Computed values

PBE+D3(BJ) run on LaCuOS (space group P4/nmm) finished: calculated smallest direct gap = 1.818 eV [measured: band gap 3.1 eV]
GW (G0W0 from PBEsol) run on AlInAsSb (space group Pmm2, orthorhombic) finished: calculated smallest direct gap = 0.709 eV
HSE06@PBE run on Li2TaNbO6 (space group Fm-3m, cubic), at 10 GPa finished: calculated smallest direct gap = 3.934 eV
PBE0@PBE run on HfSnO4 (space group Pnc2, orthorhombic) finished: calculated smallest direct gap = 5.525 eV
HSE03 run on Rb4KNaAu2O2 (space group P4/mmm, tetragonal), -4.5% biaxial strain in the (001) plane (remark: doubtful: the step to a band edge, which was taken from another method's bands, may not hold here) finished: calculated smallest direct gap = 0.990 eV
PW91 run on Sn3S2Te3Se, 2D sheet finished: calculated smallest direct gap = 0.621 eV
GW (G0W0 from PBEsol) run on AlIn3P4 (space group P-43m, cubic), +2% uniaxial strain along [110], other dimensions held finished: calculated smallest direct gap = 1.605 eV [measured: AlIn3P4 (alloy, P63mc): band gap 2.05 eV (nanostructure, 300 K, cathodoluminescence)]
PBE0@PBE run on CdHfMoO6 (space group P312, trigonal) finished: calculated smallest direct gap = 4.806 eV